First-principles data

1. TiN, +1% biaxial strain in the (001) plane: PET-MAD-S 1.6 (machine-learned potential) (remark: without LO-TO splitting) top optical phonon 544 cm-1
2. hcp Co (space group P63/mmc): revPBE (remark: without LO-TO splitting) top optical phonon 241 cm-1
3. Sn4S5Se3 (space group Cm): PET-OMat-S (machine-learned potential) (remark: without LO-TO splitting) top optical phonon 292 cm-1
4. GeSi5N8 (space group I-4), at 4 GPa: GGA-PBEsol (remark: without LO-TO splitting) top optical phonon 955 cm-1
5. Pb2MgMoO6 (space group C2/m): MACE-MPA-0 (machine-learned potential) (remark: without LO-TO splitting) top optical phonon 739 cm-1
6. AlSb (space group R-3m), at 2 GPa: GGA-PBEsol (remark: without LO-TO splitting) top optical phonon 205 cm-1; vs lab value: AlSb (F-43m) at ambient pressure: highest zone-centre phonon = 319 cm⁻¹ (infrared reststrahlen reflectivity)
7. MnB2 (space group P6/mmm), -3.6% biaxial strain in the (11-20) plane, other dimensions held: GGA-PBE (remark: not the ground state; without LO-TO splitting) top optical phonon 982 cm-1
8. LaScN2 (space group P4/mmm), on the lattice of LaLuN2: MACE-MPA-0 (machine-learned potential) (remark: without LO-TO splitting) top optical phonon 393 cm-1
9. Ba2TiRuO6 (space group P4/mmm): DFT-LDA (remark: without LO-TO splitting) top optical phonon 716 cm-1
10. ordered Mg0.5Cd0.5Se (space group R3m), -0.5% biaxial strain in the (10-10) plane: GGA-PBE (remark: without LO-TO splitting) top optical phonon 270 cm-1
11. rock-salt RbBr (space group Fm-3m): GGA-PBE (remark: without LO-TO splitting) top optical phonon 76 cm-1; vs lab value: RbBr (Fm-3m): highest zone-centre phonon = 88 cm⁻¹ (film, far-infrared transmission)
12. Ta6GaSn (space group P-6m2): PET-OMat-S (machine-learned potential) (remark: without LO-TO splitting) top optical phonon 202 cm-1